Simulation summary

| Formula | Space group | Case | Method | Remark | Result | experiment |
|---|---|---|---|---|---|---|
| dhcp Al | P6₃/mmc | ε_biax = +1.5% in the (0001) plane | MS2 | - | cell volume per atom 16.6 Å³/atom | unstrained Al (Fm-3m): volume 16.41 Å³/atom (diffraction) |
| Ni₂CuSn | P4/mmm | - | HSE06 | - | B_0 158 GPa | - |
| NiNb₂S₄Se₂ | C2/m | [001], [010] shear strain component = +3.6% | LDA | - | theoretical bandgap energy 0.00 eV | - |
| HgCd₃S₃Te | P3m1 | same cell size and shape as HgZn₃S₃Te | r²SCAN | - | nearest-neighbor distance averaged over all atoms 2.445 Å; mean bond length between the Cd site and its 4 nearest neighbours 2.495 Å | - |
| C₂₀H₁₄N₂S₆ | P2₁/c | - | r²SCAN+D3(BJ)-ATM | - | cell volume per atom 11.7 Å³/atom | volume 12.11 Å³/atom (271 K, diffraction) |
| TaNb2MoS8 | Pmm2 | - | LDA+SOC | - | theoretical bandgap energy 0.00 eV | - |
| YTi₂Al₄ | I4/mmm | - | MACE-MPA-0 (machine-learned potential) | - | elastic stiffness constant C44 57.10 GPa; Poisson's ratio (Voigt–Reuss–Hill average) 0.239; longitudinal sound velocity v_l (polycrystalline) 6.526 km s⁻¹; transverse sound velocity v_t of the polycrystalline aggregate 3.820 km s⁻¹; θ_D from elastic constants 479.0 K | - |
| CuInSeS | C2 | ordered, space group P1, 50% unlike pairs | r²SCAN+SOC | doubtful: it includes the strain energy of another functional's geometry | total energy with respect to the Cc-ordered phase 67.76 meV per atom | - |
| C9H7N5 | P-1 | - | r²SCAN+D3(BJ)-ATM | - | directionally averaged hole effective mass (harmonic mean) 2.878 m_e | - |
| Co₇Sn | Fm3̄m | same cell size and shape as Rh₇Sn | PBEsol | - | net spin moment 1.47 Bohr magnetons per atom | - |
| Mg₂HgZnS₄ | P3m1 | - | SCAN+rVV10 | - | directionally averaged hole effective mass (harmonic mean) 0.481 m_e | - |
| SrMn2Te3 | P-3m1 | - | r²SCAN | not the ground state | net spin moment 1.67 Bohr magnetons per atom | - |